Simulation summary

[r2SCAN] GdNiSi [Pnma, no. 62]: bulk modulus B = 108 GPa
[r2SCAN] Ni3ZnN [Pm-3m, no. 221]: bulk modulus B = 216 GPa
[r2SCAN] YCuSe2 [P3m1, no. 156]: bulk modulus B = 68 GPa
[r2SCAN] LiS4 [C2, no. 5]: bulk modulus B = 12 GPa
[PBE] HoOsBeB [P2_12_12_1, no. 19]: bulk modulus B = 171 GPa
[PBE] rhombohedral MoB2: bulk modulus B = 300 GPa; vs measured: bulk modulus 299 GPa (powder, synchrotron XRD in a diamond anvil cell)
[r2SCAN] ScRh6As4 [P-6m2, no. 187]: bulk modulus B = 198 GPa
[r2SCAN] monoclinic RuP4, non-spin-polarized: bulk modulus B = 157 GPa
[PBE] WIr [P4/mmm, no. 123]: bulk modulus B = 337 GPa
[r2SCAN] Li2BeSiO4 [C222_1, no. 20]: bulk modulus B = 115 GPa
[PBE] PdPtSi [P-62m]: bulk modulus B = 196 GPa
[r2SCAN] Ge5P4 [C2/m]: bulk modulus B = 23 GPa
[r2SCAN+rVV10] rutile (TiO2): bulk modulus B = 241 GPa; vs measured: bulk modulus 213.6 GPa (rutile, single crystal, 298 K, isothermal, ultrasonic)
[r2SCAN] Hf5SnC3S [R3m, no. 160]: bulk modulus B = 173 GPa
[r2SCAN] VCoB3 [Cmcm]: bulk modulus B = 307 GPa
[r2SCAN] LiYBr2 [P6_3/mmc, no. 194]: bulk modulus B = 39 GPa